Calculated properties

Boltzmann equation in PBEsol gives the zinc beryllium oxide Zn2BeO3 (Imm2) (temperature: 300) an average lattice thermal conductivity at 300 K from the Boltzmann transport equation (PBEsol) of 22.40 W m⁻¹ K⁻¹, a phonon thermal conductivity κ_ph in the direction where it is lowest, from the Boltzmann equation with the PBEsol functional at 300 K of 21.13 W m⁻¹ K⁻¹, a lattice thermal conductivity anisotropy κ_max/κ_min at 300 K (PBEsol, BTE) of 1.16, an average fractional linewidth Γ/ω at T = 300 K from the phonon BTE with PBEsol force constants of 0.98 % and a relative contribution of phonon coherences to the lattice thermal conductivity at 300 K (BTE, PBEsol) of 0.82 %.
Boltzmann equation in PBEsol gives the cadmium zinc telluride Cd2ZnTe3 (Cc) (temperature: 300) an average lattice thermal conductivity at 300 K from the Boltzmann transport equation (PBEsol) of 4.45 W m⁻¹ K⁻¹, a phonon thermal conductivity κ_ph in the direction where it is lowest, from the Boltzmann equation with the PBEsol functional at 300 K of 4.30 W m⁻¹ K⁻¹, a lattice thermal conductivity anisotropy κ_max/κ_min at 300 K (PBEsol, BTE) of 1.10, an average fractional linewidth Γ/ω at T = 300 K from the phonon BTE with PBEsol force constants of 1.86 % and a relative contribution of phonon coherences to the lattice thermal conductivity at 300 K (BTE, PBEsol) of 2.70 %.
Boltzmann equation in PBEsol gives Y2O2Te (C2/c) (temperature: 300) an average lattice thermal conductivity at 300 K from the Boltzmann transport equation (PBEsol) of 4.37 W m⁻¹ K⁻¹, a phonon thermal conductivity κ_ph in the direction where it is lowest, from the Boltzmann equation with the PBEsol functional at 300 K of 1.84 W m⁻¹ K⁻¹, a lattice thermal conductivity anisotropy κ_max/κ_min at 300 K (PBEsol, BTE) of 3.10, an average fractional linewidth Γ/ω at T = 300 K from the phonon BTE with PBEsol force constants of 1.88 % and a relative contribution of phonon coherences to the lattice thermal conductivity at 300 K (BTE, PBEsol) of 4.83 %.
In the lab, CuGaTe2 (I-42d) shows a thermal conductivity of 5.5 W/(m K) (polycrystal, 97% dense, 300 K, absolute steady-state method). Boltzmann equation in PBEsol gives chalcopyrite CuGaTe2 (temperature: 300) an average lattice thermal conductivity at 300 K from the Boltzmann transport equation (PBEsol) of 12.93 W m⁻¹ K⁻¹, a phonon thermal conductivity κ_ph in the direction where it is lowest, from the Boltzmann equation with the PBEsol functional at 300 K of 12.90 W m⁻¹ K⁻¹, a lattice thermal conductivity anisotropy κ_max/κ_min at 300 K (PBEsol, BTE) of 1.00, an average fractional linewidth Γ/ω at T = 300 K from the phonon BTE with PBEsol force constants of 1.04 % and a relative contribution of phonon coherences to the lattice thermal conductivity at 300 K (BTE, PBEsol) of 1.42 %.
Experimentally, CaMg2Bi2 (P-3m1) has a thermal conductivity of 2.91 W/(m K) (polycrystal, 295 K, less the electrons' part, measured total less Wiedemann-Franz electronic part). Boltzmann equation in PBEsol predicts that CaMg2Bi2 (P-3m1) (temperature: 300) has an average lattice thermal conductivity at 300 K from the Boltzmann transport equation (PBEsol) of 3.93 W m⁻¹ K⁻¹, a phonon thermal conductivity κ_ph in the direction where it is lowest, from the Boltzmann equation with the PBEsol functional at 300 K of 3.81 W m⁻¹ K⁻¹, a lattice thermal conductivity anisotropy κ_max/κ_min at 300 K (PBEsol, BTE) of 1.09, an average fractional linewidth Γ/ω at T = 300 K from the phonon BTE with PBEsol force constants of 1.72 % and a relative contribution of phonon coherences to the lattice thermal conductivity at 300 K (BTE, PBEsol) of 1.52 %.
When MgSiN2 (Pna21) is measured, the thermal conductivity is 23 W/(m K) (polycrystal, 300 K). Boltzmann equation in PBEsol gives orthorhombic MgSiN2 (Pna21) (temperature: 300, grain: 1000) an average lattice thermal conductivity at 300 K from the Boltzmann transport equation (PBEsol) of 52.49 W m⁻¹ K⁻¹, a phonon thermal conductivity κ_ph in the direction where it is lowest, from the Boltzmann equation with the PBEsol functional at 300 K of 47.96 W m⁻¹ K⁻¹, a lattice thermal conductivity anisotropy κ_max/κ_min at 300 K (PBEsol, BTE) of 1.15, an average fractional linewidth Γ/ω at T = 300 K from the phonon BTE with PBEsol force constants of 0.44 %, a relative contribution of phonon coherences to the lattice thermal conductivity at 300 K (BTE, PBEsol) of 0.65 % and an orientation-averaged lattice thermal conductivity κ_lat including grain-boundary scattering (d = 1000 nm, T = 300 K, PBEsol-BTE) of 40.29 W m⁻¹ K⁻¹.
Boltzmann equation in PBEsol predicts that chalcopyrite AgAlSe2 (I-42d) (temperature: 300, grain: 20) has an average lattice thermal conductivity at 300 K from the Boltzmann transport equation (PBEsol) of 0.85 W m⁻¹ K⁻¹, a phonon thermal conductivity κ_ph in the direction where it is lowest, from the Boltzmann equation with the PBEsol functional at 300 K of 0.76 W m⁻¹ K⁻¹, a lattice thermal conductivity anisotropy κ_max/κ_min at 300 K (PBEsol, BTE) of 1.19, an average fractional linewidth Γ/ω at T = 300 K from the phonon BTE with PBEsol force constants of 4.43 %, a relative contribution of phonon coherences to the lattice thermal conductivity at 300 K (BTE, PBEsol) of 13.85 % and an orientation-averaged lattice thermal conductivity κ_lat including grain-boundary scattering (d = 20 nm, T = 300 K, PBEsol-BTE) of 0.551 W m⁻¹ K⁻¹.
Boltzmann equation in PBEsol gives the gallium telluride Ga2Te5 (I4/m) (temperature: 300) an average lattice thermal conductivity at 300 K from the Boltzmann transport equation (PBEsol) of 2.43 W m⁻¹ K⁻¹, a phonon thermal conductivity κ_ph in the direction where it is lowest, from the Boltzmann equation with the PBEsol functional at 300 K of 2.11 W m⁻¹ K⁻¹, a lattice thermal conductivity anisotropy κ_max/κ_min at 300 K (PBEsol, BTE) of 1.45, an average fractional linewidth Γ/ω at T = 300 K from the phonon BTE with PBEsol force constants of 1.36 % and a relative contribution of phonon coherences to the lattice thermal conductivity at 300 K (BTE, PBEsol) of 1.84 %.
Experimentally, PbSe (Fm-3m) has a thermal conductivity of 2 W/(m K) (300 K). Boltzmann equation in PBEsol gives rock-salt PbSe (temperature: 300) an average lattice thermal conductivity at 300 K from the Boltzmann transport equation (PBEsol) of 1.90 W m⁻¹ K⁻¹, a phonon thermal conductivity κ_ph in the direction where it is lowest, from the Boltzmann equation with the PBEsol functional at 300 K of 1.90 W m⁻¹ K⁻¹, a lattice thermal conductivity anisotropy κ_max/κ_min at 300 K (PBEsol, BTE) of 1.00, an average fractional linewidth Γ/ω at T = 300 K from the phonon BTE with PBEsol force constants of 7.44 % and a relative contribution of phonon coherences to the lattice thermal conductivity at 300 K (BTE, PBEsol) of 5.46 %.
Boltzmann equation in PBEsol predicts that the titanium tin oxide Ti2SnO6 (P-31m) (temperature: 300, grain: 20) has an average lattice thermal conductivity at 300 K from the Boltzmann transport equation (PBEsol) of 7.13 W m⁻¹ K⁻¹, a phonon thermal conductivity κ_ph in the direction where it is lowest, from the Boltzmann equation with the PBEsol functional at 300 K of 6.82 W m⁻¹ K⁻¹, a lattice thermal conductivity anisotropy κ_max/κ_min at 300 K (PBEsol, BTE) of 1.07, an average fractional linewidth Γ/ω at T = 300 K from the phonon BTE with PBEsol force constants of 5.28 %, a relative contribution of phonon coherences to the lattice thermal conductivity at 300 K (BTE, PBEsol) of 8.31 % and an orientation-averaged lattice thermal conductivity κ_lat including grain-boundary scattering (d = 20 nm, T = 300 K, PBEsol-BTE) of 3.22 W m⁻¹ K⁻¹.
Boltzmann equation in PBEsol predicts that BeSiSb2 (I-42d) (temperature: 300) has an average lattice thermal conductivity at 300 K from the Boltzmann transport equation (PBEsol) of 68.09 W m⁻¹ K⁻¹, a phonon thermal conductivity κ_ph in the direction where it is lowest, from the Boltzmann equation with the PBEsol functional at 300 K of 66.76 W m⁻¹ K⁻¹, a lattice thermal conductivity anisotropy κ_max/κ_min at 300 K (PBEsol, BTE) of 1.03, an average fractional linewidth Γ/ω at T = 300 K from the phonon BTE with PBEsol force constants of 0.17 % and a relative contribution of phonon coherences to the lattice thermal conductivity at 300 K (BTE, PBEsol) of 0.30 %.
Boltzmann equation in PBEsol predicts that Mg3NiO4 (Pm-3m) (temperature: 300, grain: 20) (remark: without scattering by spins) has an average lattice thermal conductivity at 300 K from the Boltzmann transport equation (PBEsol) of 33.75 W m⁻¹ K⁻¹, a phonon thermal conductivity κ_ph in the direction where it is lowest, from the Boltzmann equation with the PBEsol functional at 300 K of 33.75 W m⁻¹ K⁻¹, a lattice thermal conductivity anisotropy κ_max/κ_min at 300 K (PBEsol, BTE) of 1.00 and an orientation-averaged lattice thermal conductivity κ_lat including grain-boundary scattering (d = 20 nm, T = 300 K, PBEsol-BTE) of 9.99 W m⁻¹ K⁻¹.
Boltzmann equation in PBEsol gives Cu2InBSe4 (I-4) (temperature: 300) an average lattice thermal conductivity at 300 K from the Boltzmann transport equation (PBEsol) of 3.59 W m⁻¹ K⁻¹, a phonon thermal conductivity κ_ph in the direction where it is lowest, from the Boltzmann equation with the PBEsol functional at 300 K of 3.38 W m⁻¹ K⁻¹, a lattice thermal conductivity anisotropy κ_max/κ_min at 300 K (PBEsol, BTE) of 1.09, an average fractional linewidth Γ/ω at T = 300 K from the phonon BTE with PBEsol force constants of 2.36 % and a relative contribution of phonon coherences to the lattice thermal conductivity at 300 K (BTE, PBEsol) of 3.61 %.
Boltzmann equation in PBEsol gives LiNbO2 (P63/mmc) (temperature: 300) an average lattice thermal conductivity at 300 K from the Boltzmann transport equation (PBEsol) of 21.40 W m⁻¹ K⁻¹, a phonon thermal conductivity κ_ph in the direction where it is lowest, from the Boltzmann equation with the PBEsol functional at 300 K of 5.08 W m⁻¹ K⁻¹, a lattice thermal conductivity anisotropy κ_max/κ_min at 300 K (PBEsol, BTE) of 5.82, an average fractional linewidth Γ/ω at T = 300 K from the phonon BTE with PBEsol force constants of 1.53 % and a relative contribution of phonon coherences to the lattice thermal conductivity at 300 K (BTE, PBEsol) of 0.70 %.
Boltzmann equation in PBEsol gives the mercury tin arsenide HgSnAs2 (I-42d) (temperature: 300, grain: 20) (remark: without scattering by electrons) an average lattice thermal conductivity at 300 K from the Boltzmann transport equation (PBEsol) of 1.43 W m⁻¹ K⁻¹, a phonon thermal conductivity κ_ph in the direction where it is lowest, from the Boltzmann equation with the PBEsol functional at 300 K of 1.40 W m⁻¹ K⁻¹, a lattice thermal conductivity anisotropy κ_max/κ_min at 300 K (PBEsol, BTE) of 1.03 and an orientation-averaged lattice thermal conductivity κ_lat including grain-boundary scattering (d = 20 nm, T = 300 K, PBEsol-BTE) of 0.63 W m⁻¹ K⁻¹.
Boltzmann equation in PBEsol gives the calcium rhodium oxide CaRh2O4 (Pnma) (temperature: 300, grain: 20) an average lattice thermal conductivity at 300 K from the Boltzmann transport equation (PBEsol) of 9.25 W m⁻¹ K⁻¹, a phonon thermal conductivity κ_ph in the direction where it is lowest, from the Boltzmann equation with the PBEsol functional at 300 K of 5.16 W m⁻¹ K⁻¹, a lattice thermal conductivity anisotropy κ_max/κ_min at 300 K (PBEsol, BTE) of 3.01, an average fractional linewidth Γ/ω at T = 300 K from the phonon BTE with PBEsol force constants of 2.39 %, a relative contribution of phonon coherences to the lattice thermal conductivity at 300 K (BTE, PBEsol) of 5.13 % and an orientation-averaged lattice thermal conductivity κ_lat including grain-boundary scattering (d = 20 nm, T = 300 K, PBEsol-BTE) of 3.87 W m⁻¹ K⁻¹.
Boltzmann equation in PBEsol gives the calcium cadmium oxide Ca3CdO4 (Pmmn) (temperature: 300) an average lattice thermal conductivity at 300 K from the Boltzmann transport equation (PBEsol) of 12.83 W m⁻¹ K⁻¹, a phonon thermal conductivity κ_ph in the direction where it is lowest, from the Boltzmann equation with the PBEsol functional at 300 K of 7.83 W m⁻¹ K⁻¹, a lattice thermal conductivity anisotropy κ_max/κ_min at 300 K (PBEsol, BTE) of 2.76, an average fractional linewidth Γ/ω at T = 300 K from the phonon BTE with PBEsol force constants of 2.11 % and a relative contribution of phonon coherences to the lattice thermal conductivity at 300 K (BTE, PBEsol) of 2.72 %.
Measurements on AgGaS2 (I-42d) find a thermal conductivity of 1.4 W/(m K) (chalcopyrite). Boltzmann equation in PBEsol gives tetragonal AgGaS2 (temperature: 300) an average lattice thermal conductivity at 300 K from the Boltzmann transport equation (PBEsol) of 1.38 W m⁻¹ K⁻¹, a phonon thermal conductivity κ_ph in the direction where it is lowest, from the Boltzmann equation with the PBEsol functional at 300 K of 1.26 W m⁻¹ K⁻¹, a lattice thermal conductivity anisotropy κ_max/κ_min at 300 K (PBEsol, BTE) of 1.14, an average fractional linewidth Γ/ω at T = 300 K from the phonon BTE with PBEsol force constants of 2.65 % and a relative contribution of phonon coherences to the lattice thermal conductivity at 300 K (BTE, PBEsol) of 8.15 %.
Boltzmann equation in PBEsol predicts that the barium tin sulfide Ba2SnS4 (P2_1/c) (temperature: 300) has an average lattice thermal conductivity at 300 K from the Boltzmann transport equation (PBEsol) of 0.545 W m⁻¹ K⁻¹, a phonon thermal conductivity κ_ph in the direction where it is lowest, from the Boltzmann equation with the PBEsol functional at 300 K of 0.48 W m⁻¹ K⁻¹, a lattice thermal conductivity anisotropy κ_max/κ_min at 300 K (PBEsol, BTE) of 1.29, an average fractional linewidth Γ/ω at T = 300 K from the phonon BTE with PBEsol force constants of 5.08 % and a relative contribution of phonon coherences to the lattice thermal conductivity at 300 K (BTE, PBEsol) of 35.00 %.
Boltzmann equation in PBEsol predicts that the scandium aluminum oxide Sc3AlO6 (Cmc2_1) (temperature: 300) has an average lattice thermal conductivity at 300 K from the Boltzmann transport equation (PBEsol) of 4.60 W m⁻¹ K⁻¹, a phonon thermal conductivity κ_ph in the direction where it is lowest, from the Boltzmann equation with the PBEsol functional at 300 K of 3.44 W m⁻¹ K⁻¹, a lattice thermal conductivity anisotropy κ_max/κ_min at 300 K (PBEsol, BTE) of 1.66, an average fractional linewidth Γ/ω at T = 300 K from the phonon BTE with PBEsol force constants of 2.38 % and a relative contribution of phonon coherences to the lattice thermal conductivity at 300 K (BTE, PBEsol) of 17.01 %.